Computed values

[r²SCAN] NaSr3TaO6 (R-3c): volume = 14.6 Å3/atom
[r²SCAN] InScSe2 (R-3m, rhombohedral): total magnetic moment per atom = 0.00 μ_B/atom
[r2SCAN+rVV10] ScRb3As2 (Ibam, orthorhombic): total magnetic moment per atom = 0.00 μ_B/atom
[r²SCAN] Ni7B3 (P63mc, hexagonal): total magnetic moment per atom = 0.00 μ_B/atom
[r²SCAN] GaIrBa2 (P-3m1, trigonal), (10-10) slab: vacuum work function = 1.84 eV
[r2SCAN+rVV10] La4C2F5 (Immm), (001) surface: vacuum work function = 2.13 eV
[r²SCAN] chromatite (calcium chromate): volume = 13.6 Å3/atom; vs observed: volume = 13.89 Å³/atom (diffraction)
[r²SCAN] Zr8Pt8Au8O (Pm), no spin: formation enthalpy = -0.94 eV/atom